First-principles data

Q: What does HSE give for tetragonal ordered In0.75Ga0.25As0.5P0.5 (space group P-4m2, no. 115)?
A: The theoretical band gap is 0.7 eV.

Q: What does GLLB-SC give for cubic Tl2TeCl6 (space group Fm-3m, no. 225) (uniaxial strain ε = +2% along [001])?
A: The theoretical band gap is 3.4 eV.

Task: estimate the r²SCAN result for orthorhombic ordered Pb2Hf0.5Zr0.5SnO6 (space group Amm2, no. 38) (biaxially strained by -1% in the (100) plane).
Answer: theoretical band gap 2.9 eV

Q: What does r²SCAN give for a two-dimensional crystal of WReS3Se?
A: The theoretical band gap is 0.0 eV.

Task: estimate the AM05 result for orthorhombic Ti3MoCN (space group Imm2, no. 44) (uniaxial strain ε = -1.5% along [010]).
Answer: theoretical band gap 0.0 eV

Task: estimate the r2SCAN+rVV10 result for tetragonal RuIrO4 (space group P-42_1m, no. 113) ((110) in-plane biaxial strain of +3%, no out-of-plane cell relaxation).
Answer: theoretical band gap 0.0 eV

Q: What does GW (G₀W₀@PBE) give for wurtzite zinc oxide (space group P6_3mc, no. 186)?
A: The theoretical band gap is 1.6 eV.
In the lab, it shows a band gap of 3.37 eV (wurtzite, bulk).

Q: What does HSE06@PBE give for tetragonal hafnium silicate (space group I4_1md, no. 109) (under 20 GPa pressure)?
A: The theoretical band gap is 5.4 eV.
As measured, HfSiO4 (amorphous) at ambient pressure has a band gap of 6.0 eV.

Task: estimate the AM05 result for fluorite-type platinum dialuminide.
Answer: theoretical band gap 0.0 eV
Measurements on it find a band gap of 0 eV (a metal, no gap).

Task: estimate the revPBE+D3(BJ) result for monoclinic Cu2PbO2 (space group C2/c, no. 15).
Answer: theoretical band gap 0.6 eV
In the lab, Cu2PbO2 (C2/c) shows a band gap of 1.7 eV (powder, optical measurement).

Task: estimate the HSE result for monoclinic BaLa2ZrO6 (space group P2_1/c, no. 14).
Answer: theoretical band gap 3.8 eV

Task: estimate the HSE06@PBE result for tetragonal germania (biaxially strained by +2% in the (001) plane).
Answer: theoretical band gap 2.8 eV
When unstrained GeO2 (rutile, P42/mnm) is measured, the band gap is 4.6 eV (single crystal, spectroscopic ellipsometry).

Task: estimate the GGA-PBE result for a two-dimensional crystal of Bi2Sb4Te9 (-2% equibiaxial in-plane strain).
Answer: theoretical band gap 0.9 eV

Q: What does GGA-PBE give for rhombohedral gallium phosphide (space group R-3m, no. 166) (biaxially strained by -1.5% in the (0001) plane)?
A: The theoretical band gap is 0.7 eV.
Measurements on GaP (phase not stated) find a band gap of 2.26 eV (indirect, p-type).

Task: estimate the HSE06@PBE result for Mo2SSe3 (space group P-3m1) (-1.5% biaxial strain in the (0001) plane).
Answer: theoretical band gap 1.1 eV

Q: What does GGA-PBEsol give for tetragonal scandium tantalate (space group P-4m2, no. 115)?
A: The theoretical band gap is 2.5 eV.

Task: estimate the HSE06@PBE result for tetragonal BaPb2Sn3O9 (space group P4/mmm, no. 123) (biaxially strained by +3% in the (001) plane).
Answer: theoretical band gap 1.9 eV

Q: What does HSE06@PBE give for a two-dimensional crystal of ordered MoS1.5Se0.5?
A: The theoretical band gap is 2.1 eV.

Q: What does HSE06@PBE give for trigonal ordered Zn0.5Hg0.5S0.5Se0.5 (space group P3m1, no. 156) (under 1 GPa pressure)?
A: The theoretical band gap is 1.2 eV.

Q: What does LAK give for cubic Rb2KVF6 (space group Fm-3m, no. 225) (uniaxial strain ε = -3.6% along [111])?
A: The theoretical band gap is 0.0 eV.

Task: estimate the GGA-PBE result for orthorhombic AuLaH4 (space group Cmmm, no. 65) (under 4.5 GPa pressure).
Answer: theoretical band gap 0.0 eV

Q: What does HSE06@PBE give for sinoite (disilicon dinitride oxide) ((001) in-plane biaxial strain of +3%, no out-of-plane cell relaxation)?
A: The theoretical band gap is 6.0 eV.

Task: estimate the revTPSS result for Ga2AlAs3 (space group Imm2).
Answer: theoretical band gap 0.9 eV

Q: What does LDA give for rhombohedral Ga2NP (space group R3m, no. 160) (under 9 GPa pressure)?
A: The theoretical band gap is 0.0 eV.

Q: What does HSE06@PBE give for orthorhombic zinc germanium nitride (space group Pna2_1, no. 33) (constrained to the ZnSiN2 lattice)?
A: The theoretical band gap is 3.8 eV.
Measurements on unstrained ZnGeN2 (Pna21) find a band gap of 3.2 eV.

Task: estimate the GGA-PBEsol result for MgTe (space group F-43m).
Answer: theoretical band gap 2.3 eV
In experiments on it, the band gap is 3.6 eV.

Q: What does HSE06@PBE give for hexagonal ordered Ge1.5Si1.5N4 (space group P-6, no. 174) ((0001) in-plane biaxial strain of -2.25%, no out-of-plane cell relaxation)?
A: The theoretical band gap is 5.0 eV.

Q: What does GFN1-xTB (tight binding) give for 2H-tungsten diselenide (space group P6_3/mmc, no. 194) (biaxially strained by -1.6% in the (0001) plane)?
A: The theoretical band gap is 1.3 eV.
In the lab, unstrained WSe2 (layer-type, P63/mmc) shows a band gap of 1.2 eV.

Task: estimate the SCAN result for orthorhombic SnPbGeSi (space group Pmm2, no. 25).
Answer: theoretical band gap 0.0 eV

Q: What does LDA give for trigonal ordered W0.5Mo0.5S1.5Se0.5 (space group P3m1, no. 156)?
A: The theoretical band gap is 0.7 eV.

Q: What does revPBE give for hexagonal lanthana (space group P-3m1, no. 164) (biaxially strained by +1% in the (0001) plane)?
A: The theoretical band gap is 3.8 eV.
When unstrained La2O3 (P-3m1) is measured, the band gap is 5.5 eV (optical edge).

Q: What does WC give for trigonal WMoC (space group P3m1, no. 156)?
A: The theoretical band gap is 0.0 eV.